Simulation summary

With MS-PBEl, we obtain for MoCdInF₆ [P312] a highest spin moment of any atom of 2.594 μB.

Calculations on RbRuF6 [R-3m] with MGGAC yield a highest spin moment of any atom of 2.295 μB.

With BLYP, we obtain for LiFeF₆ [P312] a highest spin moment of any atom of 2.137 μB.

With r2SCAN meta-GGA, we obtain for Cu2MnSiSe4 [I-42m] (on the lattice of Cu2CdSiSe4) a highest spin moment of any atom of 4.471 μB.

Calculations on double perovskite Ba₂HoSbO₆ (-4.5% isotropic strain within the (001) plane) with HSE06 hybrid DFT (remark: not the ground state) yield a highest spin moment of any atom of 3.924 μB.

Experiment gives MnTe (NiAs type, P63/mmc) an ordered moment of 5 μB (for Mn). Calculations on manganese telluride (MnTe) [I4̄m2] with LDA+U yield a highest spin moment of any atom of 4.447 μB.

Calculations on Mn₃Ge₄S₃Se₄ [R3m] with r2SCAN meta-GGA (remark: not the ground state) yield a highest spin moment of any atom of 4.634 μB.

Calculations on NaTlFe2S4 [C2] with PBEsol+SOC yield a highest spin moment of any atom of 2.288 μB and a largest single-atom μ_orb (magnitude) of 0.032 μB.

With HISS, we obtain for LiSmS₂ [R3̄m] (+3.38% shear, axes [0001] and [112̄0]) a highest spin moment of any atom of 4.998 μB.

With HSE06 hybrid DFT, we obtain for EuAgSeF [P4/nmm] (+1% strain applied along the [110] axis) a highest spin moment of any atom of 6.875 μB, an elastic strain energy of 0.400 meV/atom and a uniaxial stress σ (positive in tension) of 0.631 GPa.

With r²SCAN+rVV10, we obtain for Rb₂MnBr₄ [I4/mmm] (remark: not the ground state) a highest spin moment of any atom of 4.625 μB.

In experiments on Ba2LaRuO6 (P-1), the ordered moment is 1.96 μB (powder, for Ru, neutron diffraction). With MS-B86bl, we obtain for Ba2LaRuO6 [P-1] (remark: not the ground state) a highest spin moment of any atom of 2.053 μB.